* AlHg2AgS4 (100) (space group I-42m), d_slab = 14.4 Å: HISS theoretical smallest direct gap 2.569 eV
* GaTi2N (space group P63/mmc), Bi incorporated on the Ti sublattice (Bi_Ti), 1 out of 16: r2SCAN+SOC density of states within about 0.4 eV of the Fermi level 0.455 states/eV per atom
* tetragonal BaTiO3 (space group P4mm): PBEsol volume 13 Å³ per atom [observed: volume 12.86 Å³/atom (diffraction)]
* ReLaK2N4 (100) (space group I-4), d_slab = 6.1 Å: PBEsol ionization potential 2.8 eV
* CuAg2PS4 (space group Aem2): PBEsol hole mass (harmonic mean over directions) 0.852 m_e
* SnZnCs2Te4 (space group I-42m): GAM formation energy -0.6 eV per atom
* Ti2SbS (space group R3m): v2-sregTM density of states within about 0.4 eV of the Fermi level 0.709 states/eV per atom
* Y5Si3 (space group P63/mcm), Ir substituting for Si, 1 in 12: r2SCAN substitution energy 0.4 eV